With PBEsol, we obtain for In$_2$Ir$_2$Sr (#139) a bulk modulus of 109 GPa. Calculations on RuW3Ni2Cu2Al8 (Fmmm) with PET-OMat-S (machine-learned potential) yield a bulk modulus of 153 GPa. Calculations on AgCa$_2$N (#63) with PET-MAD-S 1.6 (machine-learned potential) yield a bulk modulus of 53 GPa. As measured, OsNaO3 (Pnma) has a bulk modulus of 152 GPa (orthorhombic perovskite, synchrotron XRD compression to 41 GPa). With MACE-MPA-0 (machine-learned potential), we obtain for orthorhombic perovskite OsNaO$_3$ a bulk modulus of 146 GPa. With PBEsol, we obtain for Ni$_6$VNb (#187) a bulk modulus of 237 GPa. With PBEsol, we obtain for Zr4PtIn2Ga (I4/mmm) a bulk modulus of 116 GPa. With PBEsol, we obtain for V5W3Pd4 (I4mm) a bulk modulus of 226 GPa. With r²SCAN+D3(BJ), we obtain for HfTiSnS6 (R3) a bulk modulus of 37 GPa.